DFT results

* CdPb3Se4 (space group I4/mmm, tetragonal): DFT (PBEsol) cell volume per atom 26.8 A^3/atom
* WPtS4 (space group R-3m, rhombohedral): GFN1-xTB (tight binding) (remark: doubtful: it relaxed to a cell whose proportions differ from the given one's by over 8%) cell volume per atom 17.5 A^3/atom
* rhombohedral FeLaO3, ε_[11-20] = -2%, uniaxial: DFT (PBEsol) (remark: doubtful) cell volume per atom 11.1 A^3/atom [measured: unstrained FeLaO3 (Pnma): volume = 12.10 Å³/atom (50 K, diffraction)]
* In2O2Te (space group I4/mmm): HSE06 hybrid DFT cell volume per atom 17.5 A^3/atom
* Zn2IrGe (space group P6_3/mmc, hexagonal): MACE-MPA-0 (machine-learned potential) cell volume per atom 15.8 A^3/atom
* SnGeSi4N8 (space group Pm), -0.5% uniaxial strain along [100]: PET-MAD-S 1.6+D3(BJ) (machine-learned potential) cell volume per atom 11.5 A^3/atom
* Co2Ag2In3Sb3 (space group P3m1, trigonal): OFR2 cell volume per atom 20.8 A^3/atom
* Co7SnAl4 (space group P-3m1): SevenNet-l3i5 (machine-learned potential) cell volume per atom 12.5 A^3/atom
* CuAu2P (space group P4/mmm, tetragonal): PET-MAD-S 1.6 (machine-learned potential) cell volume per atom 15.4 A^3/atom
* NbTiS4 (space group C2/m, monoclinic): r2SCAN meta-GGA cell volume per atom 22.0 A^3/atom
* cubic Si3N4, under biaxial strain of +3% in the (111) plane: r2SCAN meta-GGA cell volume per atom 8.7 A^3/atom [measured: unstrained Si3N4 (P63/m): volume = 10.40 Å³/atom (295 K, diffraction)]
* C8H7PO2 (space group P2_1, monoclinic): r²SCAN+D3(BJ) cell volume per atom 10.7 A^3/atom
* ordered GeS0.5Se0.5 (space group Pmn2_1, orthorhombic): DFT-LDA (remark: doubtful: it relaxed to a cell whose proportions differ from the given one's by over 8%) cell volume per atom 20.1 A^3/atom
* ZnHgSSe (space group P6_3mc, hexagonal): HSE06 hybrid DFT cell volume per atom 24.5 A^3/atom
* In4GeBi2Te (space group I-42m, tetragonal): PET-OMAD-S+D3(BJ) (machine-learned potential) cell volume per atom 33.7 A^3/atom
* TiCr2Pt9 (space group P4/mmm): r2SCAN meta-GGA cell volume per atom 14.9 A^3/atom